First-principles data

Task: estimate the DFT (PBEsol) result for triclinic KLi3GeO4 [P-1] (biaxially strained by -0.5% in the (001) plane).
Answer: lattice constant a 5.453 Å, lattice constant b 5.953 Å, lattice constant c 6.734 Å, density 3.266 g/cm³, mean distance to the nearest neighbour 1.923 Å and shortest distance from Ge to its first shell of neighbours 1.766 Å

Task: estimate the DFT (PBEsol) result for M'-type lutetium tantalate ((001) in-plane biaxial strain of +3%, no out-of-plane cell relaxation).
Answer: electron effective mass 2.32 m_e

Task: estimate the PBEsol0 result for monoclinic GeTi2O6 [C2].
Answer: calculated band gap 6.09 eV

Q: What does SevenNet-0 (machine-learned potential) give for tetragonal molybdenum iron boride (Mo2FeB2) [P4/mbm]?
A: The volume is 10.5 Å³/atom.
In the lab, Mo2FeB2 (P4/mbm) shows a volume of 10.60 Å³/atom (diffraction).

Q: What does DFT (PBEsol) give for orthorhombic ordered In0.75Ga0.25 [Cmmm] (at a pressure of 2 GPa) (remark: doubtful)?
A: The mean Fermi velocity is 10.93 10⁵ m/s.

Q: What does DFT (PBEsol) give for trigonal InGa3Al2As6 [P3m1] (biaxially strained by -1% in the (11-20) plane)?
A: The energy relative to the unstrained cell is 2.174 meV/atom and the mean in-plane stress, positive in tension is -1.417 GPa.

Task: estimate the PET-OMat-S (machine-learned potential) result for A15 Mo3Ir (biaxially strained by +0.75% in the (110) plane).
Answer: energy relative to the unstrained cell 1.822 meV/atom and mean in-plane stress, positive in tension 2.490 GPa

Task: estimate the r²SCANh result for orthorhombic ZnCdCu2F8 [Cccm] (remark: doubtful: it includes the strain energy of another functional's geometry).
Answer: energy relative to the I422 order -2.530 meV/atom